Compound; Case; Functional; Calculated band gap [eV]; experimental value
hexagonal MoP; +1.6% strain applied along the [1-100] axis; OFR2; 0.00; unstrained MoP (P-6m2): band gap = 0 eV (a metal, no gap)